LiScBa<sub>2</sub>O<sub>4</sub> [P4/mmm] | r2SCAN+D3(BJ)-ATM (remark: without LO-TO splitting) | highest phonon wavenumber at q = 0 (without LO–TO splitting) 835 cm-1
Al<sub>3</sub>GaAs<sub>3</sub>Sb [P3m1], +2.4% biaxial strain in (0001), no Poisson relaxation | GFN1-xTB (tight binding) (remark: without LO-TO splitting) | highest phonon wavenumber at q = 0 (without LO–TO splitting) 366 cm-1
β-HgS [F-43m], +0.5% uniaxial strain along [001] | GGA-PBEsol (remark: without LO-TO splitting) | highest phonon wavenumber at q = 0 (without LO–TO splitting) 177 cm-1; vs lab value: HgS (F-43m): highest zone-centre phonon = 177 cm⁻¹ (film, optical spectra)
Ti<sub>3</sub>Si [Pm-3n] | GGA-PBEsol (remark: without LO-TO splitting) | highest phonon wavenumber at q = 0 (without LO–TO splitting) 319 cm-1
Hg4SSe3 [R3m] | r²SCAN (remark: without LO-TO splitting) | highest phonon wavenumber at q = 0 (without LO–TO splitting) 245 cm-1
CdHfO3 [R-3], +2.4% biaxial strain in the (10-10) plane, other dimensions held | HSE (remark: without LO-TO splitting) | highest phonon wavenumber at q = 0 (without LO–TO splitting) 629 cm-1
Ag<sub>2</sub>Zn<sub>3</sub>Sr [P6/mmm] | GGA-PBEsol (remark: without LO-TO splitting) | highest phonon wavenumber at q = 0 (without LO–TO splitting) 190 cm-1
Be<sub>2</sub>F<sub>3</sub>I [Cm] | HSE06+D3 (remark: without LO-TO splitting) | highest phonon wavenumber at q = 0 (without LO–TO splitting) 1030 cm-1
BaYB2O6 [R-3] | GGA-PBEsol (remark: without LO-TO splitting) | highest phonon wavenumber at q = 0 (without LO–TO splitting) 1234 cm-1
Mg<sub>2</sub>NaKGe<sub>4</sub>O<sub>10</sub>F<sub>2</sub> [C2/m], keeping the KNaMg<sub>2</sub>Si<sub>4</sub>O<sub>10</sub>F<sub>2</sub> lattice | r²SCAN (remark: without LO-TO splitting) | highest phonon wavenumber at q = 0 (without LO–TO splitting) 943 cm-1
CaSrGe<sub>2</sub>Se<sub>4</sub> [P2/m], -2.4% biaxial strain parallel to (001) | r²SCAN (remark: without LO-TO splitting) | highest phonon wavenumber at q = 0 (without LO–TO splitting) 214 cm-1
MgCdZn2S4 [P-42m], +2% biaxial strain in the (001) plane | PET-OMAD-S (machine-learned potential) (remark: without LO-TO splitting) | highest phonon wavenumber at q = 0 (without LO–TO splitting) 343 cm-1
WNi2 [P6/mmm] | r²SCAN (remark: without LO-TO splitting) | highest phonon wavenumber at q = 0 (without LO–TO splitting) 323 cm-1
anti-K2NiF4-type Bi<sub>2</sub>Ca<sub>4</sub>O | r2SCAN+D3(BJ)-ATM (remark: without LO-TO splitting) | highest phonon wavenumber at q = 0 (without LO–TO splitting) 328 cm-1
Hf<sub>3</sub>Te<sub>2</sub> [I4/mmm] | r2SCAN+D3(BJ) (remark: without LO-TO splitting) | highest phonon wavenumber at q = 0 (without LO–TO splitting) 175 cm-1
AlBP<sub>2</sub> [R3m] | GGA-PBEsol (remark: without LO-TO splitting) | highest phonon wavenumber at q = 0 (without LO–TO splitting) 707 cm-1
MgSn5 [P-62m], +0.75% uniaxial strain along [0001] | GGA-PBEsol (remark: without LO-TO splitting) | highest phonon wavenumber at q = 0 (without LO–TO splitting) 152 cm-1
CuCo [Amm2] | r²SCAN (remark: without LO-TO splitting) | highest phonon wavenumber at q = 0 (without LO–TO splitting) 275 cm-1
La2Co3Ge [R-3m] | GGA-PBEsol (remark: without LO-TO splitting) | highest phonon wavenumber at q = 0 (without LO–TO splitting) 262 cm-1
Rb2LiTlCl6 [Fm-3m], on the lattice of Cs2LiTlCl6 | r²SCAN (remark: without LO-TO splitting) | highest phonon wavenumber at q = 0 (without LO–TO splitting) 266 cm-1
ZnAg<sub>2</sub>GeTe<sub>4</sub> [I-42m] | GGA-PBEsol (remark: without LO-TO splitting) | highest phonon wavenumber at q = 0 (without LO–TO splitting) 216 cm-1
In<sub>2</sub>S<sub>3</sub> [I4<sub>1</sub>md] | GGA-PBEsol (remark: without LO-TO splitting) | highest phonon wavenumber at q = 0 (without LO–TO splitting) 344 cm-1; vs lab value: In2S3 (tetragonal defect spinel, I41/amd): highest zone-centre phonon = 367 cm⁻¹ (Raman scattering)
PSF<sub>3</sub> [Pmn2<sub>1</sub>], at 1.5 GPa | PET-MAD-S 1.6+D3(BJ) (machine-learned potential) (remark: without LO-TO splitting) | highest phonon wavenumber at q = 0 (without LO–TO splitting) 949 cm-1
V<sub>2</sub>Sr<sub>3</sub>O<sub>6</sub> [I4/mmm] | GGA-PBEsol (remark: doubtful; without LO-TO splitting) | highest phonon wavenumber at q = 0 (without LO–TO splitting) 584 cm-1
Zn<sub>3</sub>PdRh<sub>2</sub> [P4/mmm], at 12 GPa | r²SCAN (remark: without LO-TO splitting) | highest phonon wavenumber at q = 0 (without LO–TO splitting) 254 cm-1
BiAlGaSb [Cc], shear strain of +4.5% between the [001] and [010] directions | GGA-PBEsol (remark: without LO-TO splitting) | highest phonon wavenumber at q = 0 (without LO–TO splitting) 306 cm-1
La<sub>6</sub>As<sub>2</sub>SbBi<sub>3</sub> [C2/m], at 1.5 GPa | r²SCAN (remark: without LO-TO splitting) | highest phonon wavenumber at q = 0 (without LO–TO splitting) 154 cm-1
BiIn<sub>4</sub>Sb<sub>3</sub> [I4mm], at 1 GPa | GGA-PBEsol (remark: without LO-TO splitting) | highest phonon wavenumber at q = 0 (without LO–TO splitting) 143 cm-1
TaLaCa<sub>2</sub>O<sub>6</sub> [C2/m], shear strain of +3.38% between the [100] and [010] directions | r²SCAN (remark: without LO-TO splitting) | highest phonon wavenumber at q = 0 (without LO–TO splitting) 775 cm-1
Pt<sub>5</sub>W [P-62m], at 6 GPa | CHGNet 0.3.0 (machine-learned potential) (remark: without LO-TO splitting) | highest phonon wavenumber at q = 0 (without LO–TO splitting) 147 cm-1
delafossite InAgO<sub>2</sub>, uniaxial [11-20] strain of -1% | r²SCAN (remark: without LO-TO splitting) | highest phonon wavenumber at q = 0 (without LO–TO splitting) 613 cm-1; vs lab value: unstrained InAgO2 (3-layer polytype, R-3m): highest zone-centre phonon = 614 cm⁻¹ (powder, Raman)
AlK<sub>2</sub>H<sub>5</sub> [P4/mmm] | HSE (remark: without LO-TO splitting) | highest phonon wavenumber at q = 0 (without LO–TO splitting) 1517 cm-1